Q: What does PET-OMat-S (machine-learned potential) give for zincblende BeSe (at 3 gigapascals)?
A: The mean atomic volume is 17 Å^3/atom.

Task: estimate the PBEsol result for YP6 (space group Pm-3m).
Answer: mean atomic volume 25 Å^3/atom

Task: estimate the PBEsol result for RuRh (space group R-3m).
Answer: mean atomic volume 13 Å^3/atom

Task: estimate the r2SCAN+rVV10 result for C (space group R-3m) (-1% isotropic strain within the (0001) plane).
Answer: mean atomic volume 9 Å^3/atom
Measurements on unstrained C (Fd-3m) find a volume of 5.67 Å³/atom (293 K, diffraction).